Computed values

Compound & Space group & Case & Method & Remark & Result & lab value \\
\hline
PbFCl-type PbFI & - & - & r2SCAN & - & volume 27.7 Å³ per atom & volume = 26.33 Å³/atom (293 K, diffraction) \\
sulvanite-type Cu$_{3}$TaS$_{4}$ & No. 215 & lattice fixed to that of Cu$_{3}$TaSe$_{4}$ & r²SCAN+rVV10 & - & Poisson's ratio (Hill average) 0.187; longitudinal speed of sound in a polycrystal 3.606 km/s; transverse speed of sound in a polycrystal 2.238 km/s; elastic Debye temperature 261.7 K & - \\
FeCoPtMn & No. 47 & - & SevenNet-0 (machine-learned potential) & not the ground state & volume 12.4 Å³ per atom & - \\
MgZn$_{2}$O$_{3}$ & No. 156 & +1.5% biaxial strain in (0001), no Poisson relaxation & rigid-ion Morse (force field) & - & energy relative to the unstrained cell 5.174 meV/atom; mean in-plane stress, positive in tension 4.518 GPa & - \\
t-HfO$_{2}$ & - & biaxially strained by -2% in the (110) plane & PBE & - & calculated band gap 4.57 eV & unstrained HfO2 (phase not stated): band gap = 5.8 eV \\
FePd & No. 166 & - & PET-OMat-S (machine-learned potential) & - & bulk modulus 158 GPa & - \\
HfGeSi$_{2}$O$_{8}$ & No. 119 & - & PBEsol & - & hole mass (harmonic mean over directions) 1.984 m_e & - \\
Ba2LaCu3O7 & Pmmm & -2% biaxial strain in the (001) plane & PBEsol & - & volume 13.2 Å³ per atom & - \\
Nd$_{3}$NiGaSe$_{7}$ & No. 173 & - & PBE & - & volume 25.0 Å³ per atom & - \\
InI & - & nanosheet, in-plane ε$_{xx}$ = ε$_{yy}$ = -0.8% & PBEsol & - & ionization potential 4.66 eV & - \\
TiMo$_{2}$C$_{3}$ & No. 187 & - & SevenNet-l3i5 (machine-learned potential) & - & volume 10.4 Å³ per atom & - \\
ordered Ta$_{0.75}$Nb$_{0.25}$Ru & No. 47 & P = 6 GPa & r2SCAN & - & volume 15.5 Å³ per atom & - \\